{"formula": "K₂Cd₃SnP₄(010) surface", "sg": "Cm", "case": "6.4 Å thick", "xc": "BEEF-vdW", "remark": "doubtful: it includes the strain energy of another functional's geometry", "surface energy [J/m²]": 0.49}
{"formula": "CdHg₂S₃(100) surface", "sg": "Cmc2₁", "case": "6.2 Å thick", "xc": "HSE06", "ionization potential [eV]": 6.55}
{"formula": "In4Ga2PAs5", "sg": "P1", "case": "neutral In vacancy (site 1 of 4), 36-atom cell, from the pure elements", "xc": "PET-MAD-S 1.6 (machine-learned potential)", "formation energy [eV]": 3.57}
{"formula": "CeBr₃(0001) surface", "sg": "P6₃/m", "case": "12.9 Å thick", "xc": "HSE06", "remark": "doubtful: the cells may be in different spin or electronic states, so their differences needn't come from the stated change", "calculated band gap [eV]": 4.18, "measured": "CeBr3 (P63/m): optical gap = 3.6 eV (film, lowest absorption peak)"}
{"formula": "Y6Ni3PtAg6", "sg": "P-6", "xc": "SevenNet-0 (machine-learned potential)", "formation energy [eV per atom]": -0.50}
{"formula": "Ru₂Co₇Cu₇", "sg": "P3m1", "case": "iridium atom occupying a cobalt lattice site (site 5 of 7), x_Ir = 14.3%", "xc": "HSE06", "density of states within about 0.4 eV of the Fermi level [states/eV per atom]": 0.405, "spin polarisation near the Fermi level [%]": -16.32, "net spin moment of the cell [μB]": 12.05, "largest spin moment on one atom [μB]": 2.155}
{"formula": "ε-Cu₃Sn", "sg": "Pmmn", "xc": "HSE06", "calculated band gap [eV]": 0.00, "measured": "Cu3Sn (phase not stated): band gap = 0 eV (a metal, no gap)"}
{"formula": "Ti₂Ir₃Rh₃", "sg": "P6̄m2", "case": "manganese atom occupying a titanium lattice site (site 2 of 2), 1-in-6 replacement", "xc": "r2SCAN", "lattice constant a [Å]": 5.463, "lattice constant c [Å]": 4.367, "mean distance from the doped site to its 12 nearest neighbours [Å]": 2.709, "change in volume per atom [%]": -0.386}
{"formula": "TaNbO5", "sg": "P4/nmm", "xc": "PBEsol", "median energy of the optical transitions [eV]": 6.322}
{"formula": "In2TeSe", "sg": "Cm", "case": "sheet, 2 layers", "xc": "HISS", "remark": "doubtful", "electron affinity [eV]": 3.82}
{"formula": "Ra₂CaWO₆(110) surface", "sg": "Fm3̄m", "case": "12.0 Å thick", "xc": "MS0", "calculated band gap [eV]": 2.94}
{"formula": "Na2ZnSnS4", "sg": "I-42m", "xc": "PBEsol", "bulk modulus [GPa]": 41}
{"formula": "MgZrNi₂Bi₂", "sg": "I4̄2d", "xc": "PBEsol", "bulk modulus [GPa]": 99}
{"formula": "WInO4", "sg": "P21/c", "case": "N substituting for O (2-fold site), 1 in 16", "xc": "PBEsol", "substitution energy [eV]": 2.45}
{"formula": "Mn3Al10", "sg": "P63/mmc", "case": "As substituting for Al (12-fold site), 1 in 20", "xc": "rVV10", "remark": "doubtful: it includes the strain energy of another functional's geometry", "substitution energy [eV]": 1.00}
{"formula": "PtNi2Cu5", "sg": "Pbam", "case": "Ag substituting for Pt, 1 in 4", "xc": "LDA", "remark": "doubtful: it includes the strain energy of another functional's geometry", "substitution energy [eV]": 0.80}